Crystal  Space group  experiment  Theory  Formation energy per atom [eV per atom]
BaCu2S2  P-3m1, no. 164  -  r2SCAN meta-GGA  -1.04
Ca16GaGe15O48  P-1, no. 2  -  r2SCANh  -2.46
Ca3Pd3Al  Cmcm, no. 63  -  r2SCAN meta-GGA  -0.74
CaMo2O4  Pnma, no. 62  -  r2SCAN+U  -2.39
SmGa2  P6/mmm, no. 191  formation enthalpy = -221.1 kJ/mol (high-temperature direct synthesis calorimetry)  DFT (PBEsol)  -0.73
Lu4Zr3O12  P-1  -  r2SCAN meta-GGA  -3.82
TlDyTe4  P4/nbm, no. 125  -  r2SCAN meta-GGA  -0.82
Y2Te5O13  P-1, no. 2  -  r2SCAN meta-GGA  -1.86